formula, symmetry, system, theory, bulk modulus K [GPa], experiment
AgGaS2, P-4m2, -, optPBE-vdW, 59, "AgGaS2 (I-42d): bulk modulus = 60 GPa (isothermal, static compression)"
Fe3Pt, Pmmn, -, PET-OMat-S (machine-learned potential), 105, -
wurtzite GaAs, P63mc, -, GGA-PBEsol, 70, GaAs (F-43m): bulk modulus = 74.8 GPa
Nb2CrIr, P4/mmm, -, MACE-MPA-0 (machine-learned potential), 234, -
ordered AlAs0.5P0.5, P-6m2, 1/1 SL, GFN1-xTB (tight binding), 84, -
galena (PbS), Fm-3m, -, GGA-PBEsol, 60, "bulk modulus = 58.6 GPa (295 K, Voigt-Reuss-Hill average of measured elastic constants)"
Au4TiCu, C2/m, 2/2 SL, SevenNet-l3i5 (machine-learned potential), 134, -
Fe2CuCo2NiCdGa, P-4m2, 2/2 SL, SevenNet-l3i5 (machine-learned potential), 145, -
TiNiPt2AlGa, Pmm2, 1/1 SL, PET-OMat-S (machine-learned potential), 164, -
Ag2AuIn, P3m1, -, LDA, 121, -
Lu2H2ClI3, P3m1, -, MACE-MPA-0+D3(BJ) (machine-learned potential), 29, -
rock-salt InSe, Fm-3m, -, GGA-PBEsol, 59, "bulk modulus = 51.2 GPa (rock-salt, high-pressure phase, equation of state extrapolated to zero pressure, powder XRD)"
NiAgIn4, P4/mbm, 2 + 2 superlattice, SevenNet-0 (machine-learned potential), 59, -
InB2, P6/mmm, -, r²SCAN, 115, -
InGaBiAs, P-4m2, 2/2 SL, PET-MAD-S 1.6 (machine-learned potential), 47, -
Zn2In2As2SeS, Pm, 1 + 1 superlattice, SevenNet-0 (machine-learned potential), 45, -